First-principles data

Experiment gives Al (Fm-3m) a volume of 16.60 Å³/atom (diffraction). Calculations on Al (Fm-3m) with SCAN yield a mean atomic volume of 16.1 Å³ per atom. In experiments on Fe3Ge (Pm-3m), the net moment is 1.65 μB/atom (by magnetisation measurements). With RPBE, we obtain for L12 Fe3Ge a net spin moment of 1.69 μB per atom. With MACE-MPA-0 (machine-learned potential), we obtain for monoclinic CaPbZrTiO6 (No. 6) (remark: doubtful: it relaxed to a cell whose proportions differ from the given one's by over 8%) a mean atomic volume of 14.7 Å³ per atom. With SevenNet-0+D3(BJ) (machine-learned potential), we obtain for Sn2S3Se (Pmc21) (+2% uniaxial strain along [010]) a strain-induced change in total energy of 2.317 meV/atom and a stress along the uniaxial loading direction (positive for tension) of 1.587 GPa. With SCAN, we obtain for monoclinic Hf5Zr3Si8 (No. 5) a mean density of states in a window of roughly ±0.4 eV centred on EF of 0.296 states/eV per atom. With PBEsol, we obtain for trigonal SnGe6C (No. 156) a mean atomic volume of 21.0 Å³ per atom. Calculations on orthorhombic Ta2WGe6 (No. 21) with RPBE yield a mean atomic volume of 16.6 Å³ per atom. With PBE, we obtain for Sn2Si5C2Ge5 (R3m) a formation energy per atom of 0.36 eV/atom. With PET-OMat-S (machine-learned potential), we obtain for chalcopyrite CdGeAs2 a mean atomic volume of 26.4 Å³ per atom. With PET-MAD-S 1.6 (machine-learned potential), we obtain for tetragonal HfTaPtZn (No. 99) a mean atomic volume of 17.1 Å³ per atom. With LDA, we obtain for tetragonal MnCoPd6 (No. 123) a net spin moment of 0.95 μB per atom. With r2SCAN, we obtain for rhombohedral TiTa2NbCo8 (No. 160) a mean density of states in a window of roughly ±0.4 eV centred on EF of 1.085 states/eV per atom, a spin polarisation in the vicinity of the Fermi level of 1.76 % and a highest spin magnetic moment among all atomic sites of 1.547 μ_B. With SevenNet-l3i5 (machine-learned potential), we obtain for monoclinic TaNbVSi6 (No. 3) (remark: without LO-TO splitting) a highest phonon wavenumber at q = 0 (without LO–TO splitting) of 402 cm^-1. With PBEsol, we obtain for tetragonal CGeSi14 (No. 111) (remark: doubtful: the gap is so narrow that the bands may be crossed or inverted) a calculated electronic band gap of 0.05 eV. With PET-OMat-S+D3(BJ) (machine-learned potential), we obtain for a 2D form of InGaSSe (remark: without LO-TO splitting) a highest phonon wavenumber at q = 0 (without LO–TO splitting) of 299 cm^-1. Calculations on orthorhombic MgZnSe2 (No. 74) with LDA yield a calculated electronic band gap of 0.00 eV. With PBE, we obtain for monoclinic Fe3Co2Ni2 (No. 8) (biaxially strained by +4.5% in the (010) plane) a density of states at the Fermi level of 1.177 states/eV per atom, a spin polarisation in the vicinity of the Fermi level of -72.21 % and a highest spin magnetic moment among all atomic sites of 2.701 μ_B. With GW (G0W0 from PBEsol), we obtain for orthorhombic NaTlZn2F6 (No. 25) (under 7.5 GPa) a calculated minimum direct band gap of 6.955 eV. Calculations on trigonal InAlAsSb (No. 156) with MACE-MPA-0 (machine-learned potential) yield a lowest ω_opt(Γ) (< 0 if imaginary) of 44.87 cm^-1. With PET-OMAD-S (machine-learned potential), we obtain for ZnY2Se4 (I-42m) a mean atomic volume of 25.5 Å³ per atom. With PBE+D3(BJ), we obtain for tetragonal MgZn3O4 (No. 115) (uniaxial [110] strain of +4.5%) (remark: doubtful: it includes the strain energy of another functional's geometry) a strain-induced change in total energy of 3.134 meV/atom. With PBEsol, we obtain for monoclinic NaZnO4 (No. 10) a mass per unit volume of 3.942 g/cm³, a mean nearest-neighbour (NN) spacing of 1.668 Å, a length of lattice vector a of 3.952 Å, a length of lattice vector b of 3.167 Å, a c lattice constant of 5.132 Å and a conventional unit cell angle β of 92.16 °. When SiC (R3m) at ambient pressure is measured, the volume is 10.33 Å³/atom (diffraction). Calculations on 4H-SiC (P63mc) (at 8 GPa) with Tersoff (force field) yield a mean atomic volume of 9.8 Å³ per atom. With PBEsol, we obtain for tetragonal PbAl2ZrO6 (No. 123) (same cell size and shape as BaAl2ZrO6) an electron effective mass m* of 0.67 m_0. Calculations on hexagonal CdSe (No. 186) (same cell size and shape as CdS) with PBEsol (remark: without LO-TO splitting) yield a highest phonon wavenumber at q = 0 (without LO–TO splitting) of 230 cm^-1. With r2SCAN, we obtain for D022 MoAl3 (uniaxial [110] strain of +1.6%) a mean density of states in a window of roughly ±0.2 eV centred on EF of 0.706 states/eV per atom, a mean magnitude of the group velocity on the Fermi surface of 3.359 10⁵ m/s, a strain-induced change in total energy of 3.380 meV/atom and a stress along the uniaxial loading direction (positive for tension) of 4.537 GPa. With r2SCAN, we obtain for In2PAs (P-4m2) a mean atomic volume of 27.1 Å³ per atom. With r2SCAN, we obtain for KNaH2S2 (Pm) (-1.5% biaxial strain in the (001) plane) (remark: without LO-TO splitting) a highest phonon wavenumber at q = 0 (without LO–TO splitting) of 2650 cm^-1. With PET-OMat-S (machine-learned potential), we obtain for HfTa4C5 (R-3m) a formation energy per atom of -0.73 eV/atom. With PBEsol, we obtain for monoclinic Al4AsN3 (No. 8) a mean density of states in a window of roughly ±0.2 eV centred on EF of 0.065 states/eV per atom. With LDA, we obtain for Na2Zn3Te4 (P-43m) (+0.5% biaxial strain in the (111) plane) a length of lattice vector a of 6.351 Å, a mass per unit volume of 4.878 g/cm³, a mean nearest-neighbour (NN) spacing of 2.731 Å, a shortest center-to-vertex distance in the Na coordination polyhedron of 2.721 Å, a distance from Na to its farthest first-shell neighbor of 2.791 Å and a strain along the (111) plane normal of -0.762 %. With PBEsol, we obtain for orthorhombic CoCu3Al3 (No. 44) (biaxially strained by +0.75% in the (100) plane) (remark: doubtful) a strain along the (100) plane normal of -0.776 %.